Computed values

With r²SCAN+rVV10, we obtain for the sodium ruthenium fluoride NaRuF6 [R-3] a maximum site-projected spin moment of 2.188 μB.

With mBEEF, we obtain for CuAcTeO6 [P312] ([11-20], [0001] shear strain component = +2.4%) a maximum site-projected spin moment of 0.991 μB.

Calculations on intermetallic Pt6AuMn [Fm-3m] with GGA-PBEsol (remark: not the ground state) yield a maximum site-projected spin moment of 3.945 μB, a ν_VRH of 0.358, a polycrystalline P-wave velocity of 4.227 km/s, a polycrystalline shear wave velocity of 1.986 km/s and a Debye temperature from elastic constants of 269.4 K.

With HISS, we obtain for intermetallic Ni2Ag3 [R-3m] (remark: doubtful) a maximum site-projected spin moment of 1.220 μB.

Calculations on the gold chromium sulfide AuCrS2 [R-3m] with PBEsol+SOC yield a maximum site-projected spin moment of 2.854 μB and a maximum on-site orbital magnetic moment (absolute value) of 0.027 μB.

With LDA+U, we obtain for the vanadium lead iodide VPb2I6 [C2/m] a maximum site-projected spin moment of 2.707 μB.

With PBEsol+U+SOC, we obtain for MoBaPO6 [P312] (remark: not the ground state) a maximum site-projected spin moment of 0.908 μB and a maximum on-site orbital magnetic moment (absolute value) of 0.006 μB.

Calculations on VCs2I3F [Immm] with MS1 yield a maximum site-projected spin moment of 2.691 μB.

Calculations on Cs2SrMnBr6 [Fm-3m] with HSE06 hybrid DFT yield a maximum site-projected spin moment of 4.672 μB.

Calculations on MnHfF6 [Fm-3m] with TPSS yield a maximum site-projected spin moment of 4.636 μB.

Calculations on PdNiBr6 [R-3] with HSE06 hybrid DFT (remark: not the ground state) yield a maximum site-projected spin moment of 1.559 μB.

With vdW-DF-cx+U, we obtain for CuCrO2 [Cmcm] (+3% uniaxial strain along [100]) a maximum site-projected spin moment of 2.970 μB. Measurements on CuCrO2 (R-3m) find an ordered moment of 2.8 μB (for Cr, give or take 0.2, the largest moment of an elliptical helix, at 5 K, by neutron diffraction, on a single crystal).